compound & symmetry & system & theory & remark & result & measured \\
\hline
Y3Sc4GaN8 & Pmmm & - & r2SCAN+D3(BJ) & without LO-TO splitting & highest-frequency Γ mode without LO–TO splitting 697 cm-1 & - \\
RuCrCN & P6$_3$mc & at 7.5 GPa & r2SCAN+rVV10 & - & mean density of states in a window of roughly ±0.2 eV centred on E$_F$ 0.635 states/eV per atom & - \\
Ba2ZrHfO6 & P4/mmm & on the lattice of Ba2ZrTiO6 & GGA-PBE & - & calculated E$_{gap}$ 3.4 eV & - \\
Co5Ni2SiGe3 & P-6m2 & - & GGA-PBE & - & magnetic moment per atom 0.2 μ_B/atom & - \\
ordered Ga$_{0.5}$Al$_{0.5}$N & P4/mmm & - & PBEsol0 & - & calculated direct band gap 4.289 eV & - \\
L21 Ru$_2$TiSn & - & - & r2SCAN meta-GGA & - & V/N 15 Å3/atom & - \\
ordered W$_{0.5}$Mo$_{0.5}$SSe & P$\bar{6}$m2 & -3% biaxial strain in the (0001) plane & GGA-PBE & - & calculated E$_{gap}$ 0.9 eV & W0.5Mo0.5SSe (alloy, P63/mmc): optical gap 1.74 eV (nanostructure, UV-Vis absorbance) \\
BaMg$_2$Sb$_2$ & P$\bar{3}$m1 & - & MACE-MPA-0 (machine-learned potential) & - & V/N 33 Å3/atom & volume 31.92 Å³/atom (diffraction) \\
HfNb$_3$O$_8$ & Pmm2 & - & GGA-PBE & - & density ρ 7.462 g/cm3; average nearest-neighbour interatomic distance 2.036 angstrom; lattice parameter along the a axis 3.588 angstrom; lattice parameter b 7.069 angstrom; unit-cell edge length c 5.135 angstrom; average nearest-neighbor distance at the 4-coordinate Nb site 2.044 angstrom & - \\
zinc-blende SiGe & F-43m & - & GGA-PBE & doubtful: it includes the strain energy of another functional's geometry & total energy with respect to the P3m1 structure 1.60 meV/atom & - \\
Cs$_2$SnI$_6$ & Fm$\bar{3}$m & -1% biaxial strain in the (001) plane & HSE06+D3(BJ) & - & calculated E$_{gap}$ 0.6 eV & - \\
TiIrPd$_2$Si$_4$ & Pm & - & GGA-PBEsol & - & shortest center-to-vertex distance in the Ti coordination polyhedron 2.502 angstrom; maximum distance from Ti to its first-shell neighbors 2.502 angstrom & - \\
BAlAs$_2$ & P$\bar{4}$m2 & - & GLLB-SC & - & calculated direct band gap 1.095 eV & - \\
Sr$_2$TiRuO$_6$ & P4/mmm & +0.75% biaxial strain in the (001) plane & GGA-PBE & - & V/N 12 Å3/atom & - \\
ZrNb$_3$C$_2$N$_2$ & P3m1 & - & r2SCAN meta-GGA & - & V/N 11 Å3/atom & - \\
tetragonal PbTiO$_3$ & P4mm & - & PBEsol0 & - & calculated direct band gap 4.315 eV & - \\
Li$_4$CoAuIn$_2$ & R3m & - & MACE-MPA-0 (machine-learned potential) & - & V/N 16 Å3/atom & - \\
Hf$_2$Si$_6$C$_5$Ge$_3$ & P3m1 & - & rev-vdW-DF2 & - & density ρ 5.734 g/cm3; average nearest-neighbour interatomic distance 2.054 angstrom; lattice parameter along the a axis 3.257 angstrom; unit-cell edge length c 25.33 angstrom; avg. 1NN shell distance (Hf site) 2.071 angstrom & - \\
Au2AsPO8 & C2 & - & r2SCAN meta-GGA & - & calculated direct band gap 2.072 eV & - \\
RuNi$_3$Ge$_2$Si$_2$ & Pm & - & GGA-PBE & - & V/N 13 Å3/atom & - \\
ordered AlSb$_{0.25}$As$_{0.75}$ & P3m1 & - & GFN1-xTB (tight binding) & - & lowest optical phonon frequency at Γ (imaginary shown as negative) -29.76 cm-1 & - \\
Ti$_2$NbW$_3$Al$_{10}$ & P4mm & -1.5% biaxial strain in the (110) plane & DFT-LDA & - & lattice parameter along the a axis 3.805 angstrom; unit-cell edge length c 16.14 angstrom; density ρ 7.176 g/cm3; average nearest-neighbour interatomic distance 2.662 angstrom; shortest center-to-vertex distance in the Ti coordination polyhedron 2.661 angstrom; maximum distance from Ti to its first-shell neighbors 2.764 angstrom & - \\
ordered Hf$_{0.25}$Ti$_{0.75}$O$_2$ & Cmmm & +3% biaxial strain in the (010) plane & GFN1-xTB (tight binding) & - & m$_e$* 1.54 m₀ & - \\
NaCl-type InP & - & - & GGA-PBE & - & density ρ 5.697 g/cm3; average nearest-neighbour interatomic distance 2.770 angstrom; lattice parameter along the a axis 5.539 angstrom; average nearest-neighbor distance at the 6-coordinate P site 2.770 angstrom & InP (cubic, F-43m): density 4.81 g/cm³ (300 K) \\
NbWO$_5$ & I4mm & - & PW91 & - & calculated E$_{gap}$ 0.0 eV & - \\
ordered Cd$_{0.5}$Zn$_{0.5}$Te & R3m & - & GGA-PBE & - & lowest optical phonon frequency at Γ (imaginary shown as negative) 33.02 cm-1 & - \\
B2SbAs & P-4m2 & on the lattice of B2SbP & GGA-PBEsol & - & C$_{33}$ 287.3 GPa; C$_{44}$ 134.2 GPa; Voigt-Reuss-Hill Poisson ratio ν$_{VRH}$ 0.226; longitudinal sound velocity v$_l$ (polycrystalline) 7.112 km/s; transverse sound velocity v$_t$ of the polycrystalline aggregate 4.230 km/s; Debye temperature (elastic) 572.0 K & - \\
AlBN$_2$ & Imm2 & +0.8% uniaxial strain along [010] & r2SCAN+D3(BJ) & - & calculated direct band gap 3.313 eV & - \\
Ti$_2$CuAl & Cmmm & at 4 GPa & r2SCAN meta-GGA & - & lattice parameter along the a axis 5.346 angstrom; lattice parameter b 7.660 angstrom; unit-cell edge length c 2.862 angstrom; density ρ 5.278 g/cm3; average nearest-neighbour interatomic distance 2.673 angstrom; shortest center-to-vertex distance in the Cu coordination polyhedron 2.673 angstrom & - \\
CoGeH3 & Cmcm & - & rev-vdW-DF2 & - & V/N 9 Å3/atom & - \\
MnFe2 & P-3m1 & +0.75% biaxial strain in the (10-10) plane & GGA-PBE & - & V/N 11 Å3/atom & - \\
Mg$_4$PdZn & C2/m & +1% uniaxial strain along [010] & SevenNet-l3i5 (machine-learned potential) & doubtful: it relaxed to a cell whose proportions differ from the given one's by over 8% & E$_{strain}$ 0.123 meV/atom; axial stress under uniaxial loading (tensile positive) 0.208 GPa & - \\